First-principles data

r2SCAN gives Cs2KIrF6 (Fm-3m, no. 225) a formation energy of -2.6 eV atom⁻¹.
r2SCAN gives a (100) slab of ThCr2Si2-type SrCo2Si2 (I4/mmm, no. 139) (t_film = 5.8 Å) a surface formation energy of 1.6 J/m².
r2SCAN predicts that the (11-20) surface of Zr2CS MAX phase (P63/mmc) (6.8 Å film) has a mean NN distance of 2.321 Å, a separation of the film's two opposite outermost atomic planes of 5.572 Å and a smallest interatomic separation of 2.208 Å.
HSE06 predicts that a (11-20) slab of YGa3Al2 (P-3m1, no. 164) (t_film = 11.3 Å) has a work function Φ of 4.0 eV.
PBEsol gives Ge_Sn in Ba2Ir2SnSi (P4mm, no. 99) (1/4 substitution) an a-axis length of 4.225 Å, a cell parameter along the c axis of 9.130 Å, an average distance from the impurity site to the 4 nearest atoms of 2.478 Å and a ΔV/V (per-atom volumes) of 2.565 %.
PBEsol predicts that a (010) slab of Hf3Se (Cmcm, no. 63) (t_film = 10.2 Å) has a DOS within ~0.2 eV of E_F of 1.117 states/eV per atom.
SOGGA gives a (001) slab of Zr2CoGe (P21/m, no. 11) (t_film = 6.9 Å) (remark: doubtful: it includes the strain energy of another functional's geometry) a surface formation energy of 2.0 J/m².
LDA gives CdHg2SeTe2 (Imm2) (remark: doubtful: it includes the strain energy of another functional's geometry) a formation energy of -0.2 eV atom⁻¹.
HSE06 gives neutral Si_i in Ge4SiC (I-4m2, no. 119) (supercell size: 30 atoms) a DOS within ~0.4 eV of E_F of 0.015 states/eV per atom.
PBEsol predicts that Nb_Mo in sodium molybdate (Fddd, no. 70) (1/4 substitution) has a total spin magnetic moment of the cell of 1 μB and a maximum site-projected spin moment of 0.198 μB.
HSE06 gives a (101) slab of Sr5Mg4Zn (P4/mmm, no. 123) (t_film = 15.9 Å) a DOS within ~0.2 eV of E_F of 0.821 states/eV per atom.
vdW-DF-cx gives a (010) slab of Pb4SnS3Se2 (Cm, no. 8) (t_film = 6.3 Å) (remark: doubtful: it includes the strain energy of another functional's geometry) a surface formation energy of 0.7 J/m².
PBEsol predicts that Co4PtNi15 (P4/mmm) has a formation energy of 0.0 eV atom⁻¹.
HISS+SOC gives the (100) surface of Mg2HfO4 (C2/m) (21.1 Å film) an ionization energy of 8.0 eV.
MACE-MPA-0 (machine-learned potential) gives TaPd9In2 (I4/mmm, no. 139) a polycrystalline shear modulus in the Voigt-Reuss-Hill approximation of 65.58 GPa, a modulus of elasticity (Hill average) of 172.9 GPa, an elastic stiffness c11 of 259.7 GPa, an elastic stiffness c12 of 92.35 GPa, an elastic stiffness c13 of 126.6 GPa and an elastic stiffness c33 of 220.1 GPa.
r²SCAN+rVV10 predicts that Au_Ag (site 1 of 2) in Ag2InAlTe4 (I-4, no. 82) (1/10 substitution) has a theoretical largest energy gap near the Fermi level of 0.985 eV and a theoretical energy gap between occupied and unoccupied states of 0.985 eV.
r²SCAN+D3(BJ) gives Mg_Nb in 1T-niobium disulfide (25% Mg doping) a DOS within ~0.4 eV of E_F of 0.285 states/eV per atom.
r2SCAN gives a (010) slab of Mg2AgInSe4 (Cm, no. 8) (t_film = 6.4 Å) an ionization energy of 5.4 eV.
LDA gives neutral Ga_Al in BaGaAlS4 (P4/nbm, no. 125) (28 atoms per supercell, pure elements as reference) an E_form of 1.1 eV.
PBEsol predicts that Sb_Ge (4-fold site) in Ba2Cu4SnGe3 (C222, no. 21) (1/9 substitution) has a DOS within ~0.4 eV of E_F of 0.504 states/eV per atom.
HSE06 predicts that a neutral Au interstitial in Sr2AuZn3 (Fmmm) (36-atom cell) has a DOS within ~0.4 eV of E_F of 0.526 states/eV per atom.
LDA gives a (110) slab of AlY (Pm-3m, no. 221) (t_film = 15.1 Å) (remark: doubtful: it includes the strain energy of another functional's geometry) a surface formation energy of 1.3 J/m².
HSE06 gives P_Se in Cd5Se2Te3 (Cm, no. 8) (1/6 substitution) (remark: doubtful: it includes the strain energy of another functional's geometry) an energy of substitution of 2.5 eV.
rVV10 gives an isolated sheet of PtPdSe4 (C2/m, no. 12) (layer count 1) a conduction band minimum below the vacuum level of 5.0 eV.
r2SCAN predicts that neutral V_S (site 1 of 2) in AgS2 (P2/c, no. 13) (Ag-rich case, periodic cell with 24 atoms) has an E_form of 1.1 eV.
r2SCAN gives Ba2CuWO6 (I4/mmm) an a-axis length of 5.543 Å and a cell parameter along the c axis of 8.779 Å.
GW (G₀W₀@PBE) predicts that neutral S_Sn (site 3 of 4) in SnSSe (P3m1, no. 156) (supercell size: 36 atoms) has a theoretical largest energy gap near the Fermi level of 1.304 eV and a theoretical energy gap between occupied and unoccupied states of 1.304 eV. When SnSSe (alloy, P-3m1) is measured, the band gap is 1.59 eV (nanostructure, diffuse reflectance).
vdW-DF2 gives I_Br in Cs2PbGeBr6 (I4/mmm, no. 139) (1/18 substitution) (remark: doubtful: it includes the strain energy of another functional's geometry) an energy of substitution of 0.6 eV.
HISS gives Ga4PAs3 (P-4m2, no. 115) a theoretical largest energy gap near the Fermi level of 2.074 eV and a theoretical energy gap between occupied and unoccupied states of 2.074 eV. In the lab, Ga4PAs3 (alloy, F-43m) shows a band gap of 1.72 eV (film, photoluminescence).
HSE06 predicts that neutral V_Pd in ScTiPd2 (P4/mmm, no. 123) (32 atoms per supercell, pure elements as reference) (remark: doubtful: it includes the strain energy of another functional's geometry) has an E_form of 2.4 eV.
HSE06 predicts that the (11-20) surface of AgInSeTe (R3m) (8.9 Å film) has a theoretical direct gap E_g,dir of 1.039 eV.
r2SCAN gives Ni_Pd (4-fold site) in Sr2Pd3ZnSi4 (C222, no. 21) (1/9 substitution) an energy of substitution of 0.7 eV.